DFT results

La2Cu2GeGa (space group P-6m2) was studied in r2SCAN meta-GGA, where its crystallographic density D_x equals 6.763 g/cm^3, its average nearest-neighbor distance ⟨d_NN⟩ equals 2.726 Å, its unit cell dimension a equals 4.285 Å, its c-axis length equals 8.450 Å and its mean bond length between the Ga site and its 3 nearest neighbours equals 2.474 Å.

the strontium manganese antimonide SrMn2Sb2 (space group No. 164) was studied in GGA-PBEsol (remark: not the ground state), where its crystallographic density D_x equals 5.890 g/cm^3, its average nearest-neighbor distance ⟨d_NN⟩ equals 2.740 Å, its unit cell dimension a equals 4.263 Å, its c-axis length equals 7.898 Å and its mean bond length between the Sb site and its 4 nearest neighbours equals 2.634 Å. When it is measured, a = 4.589, c = 7.753 Å (trigonal CaAl2Si2-type, 300 K, hexagonal setting, powder XRD).